{"formula": "Mn₂Cl₂BrI", "sg": "Cm, monoclinic", "case": "spins up-up-down", "xc": "DFT (PBEsol)", "maximum atom-resolved spin moment [μ_B]": 4.528, "energy difference ΔE with respect to the FM-initialised solution [meV per Mn atom]": -17.51}
{"formula": "GdTlS₂", "sg": "R3̄m, rhombohedral", "xc": "ωB97X", "maximum atom-resolved spin moment [μ_B]": 6.846}
{"formula": "Cr₃AgSe₈", "sg": "C2/m, monoclinic", "case": "spins ferromagnetic", "xc": "hybrid DFT (HSE06)", "maximum atom-resolved spin moment [μ_B]": 3.223}
{"formula": "ZnMn₂CrO₆", "sg": "R3, rhombohedral", "case": "+1.5% biaxial strain in the (0001) plane", "xc": "DFT (PBEsol)", "maximum atom-resolved spin moment [μ_B]": 3.120, "ΔE vs. the undeformed cell [meV/atom]": 3.838, "direction-averaged in-plane stress σip (positive for tension) [GPa]": 4.554}
{"formula": "NaMnSi₂O₆", "sg": "C2/c, monoclinic", "case": "spins ferromagnetic", "xc": "DFT (PBEsol)", "maximum atom-resolved spin moment [μ_B]": 3.604}
{"formula": "Lu₃FeO₆", "sg": "Cmc2₁, orthorhombic", "case": "on the lattice of La3FeO6", "xc": "DFT (r2SCAN)", "maximum atom-resolved spin moment [μ_B]": 3.982, "median photon energy hν for optical transitions [eV]": 8.003}
{"formula": "CaTiF₅", "sg": "Immm, orthorhombic", "xc": "DFT (PBEsol)", "remark": "not the ground state; doubtful: it relaxed to a cell whose proportions differ from the given one's by over 8%", "maximum atom-resolved spin moment [μ_B]": 0.625}
{"formula": "Rb₄OsO₄", "sg": "C2/m, monoclinic", "xc": "vdW-DF-cx", "maximum atom-resolved spin moment [μ_B]": 1.220}
{"formula": "Co₂Ag₂Cu₃", "sg": "R3m, rhombohedral", "case": "at 3 GPa", "xc": "DFT (PBEsol)", "maximum atom-resolved spin moment [μ_B]": 1.643}
{"formula": "HoPo", "sg": "I4/mmm, tetragonal", "case": "+3% biaxial strain in the (001) plane, other dimensions held", "xc": "hybrid DFT (HSE06)", "remark": "doubtful: the cells may be in different spin or electronic states, so their differences needn't come from the stated change", "maximum atom-resolved spin moment [μ_B]": 3.046}
{"formula": "Sr₂UCu₂S₅", "sg": "C2/m, monoclinic", "case": "+4.5% shear strain between [001] and [010]", "xc": "DFT (PBEsol)", "maximum atom-resolved spin moment [μ_B]": 1.949, "ΔE vs. the undeformed cell [meV/atom]": 4.051, "shear stress [GPa]": 1.380}
{"formula": "LiCrTe2", "sg": "P-3m1", "case": "spins parallel", "xc": "DFT-LDA", "maximum atom-resolved spin moment [μ_B]": 3.003, "experiment": "LiCrTe2 (P-3m1): ordered moment 3.09 μB (for Cr, 1.8 K, neutron powder diffraction)"}